Computed values

Calculations on AlAsO4 [No. 152] with PBEsol yield an average volume per atom of 13.9 A^3/atom. Experimentally, it has a volume of 13.61 Å³/atom (173 K, diffraction).
With r2SCAN, we obtain for Cd4STe3 [No. 25] an average volume per atom of 32.5 A^3/atom.
With PBEsol, we obtain for CrGe2S3 [No. 71] (-2.4% uniaxial strain along [001]) an average volume per atom of 17.6 A^3/atom.
With r2SCAN, we obtain for NbSi6TaZr [No. 3] an average volume per atom of 15.1 A^3/atom.
Calculations on Zn2SeTe [P2] with MACE-MPA-0 (machine-learned potential) yield an average volume per atom of 24.0 A^3/atom.
With PBE, we obtain for Ga4P3N [Cm] an average volume per atom of 18.4 A^3/atom.
With PBE, we obtain for Si3CSn2 [P3m1] (at 4 GPa) an average volume per atom of 20.7 A^3/atom.
With PBE, we obtain for MgP2Si [No. 166] an average volume per atom of 17.0 A^3/atom. Experiment gives MgP2Si (I-42d) a volume of 20.65 Å³/atom (diffraction).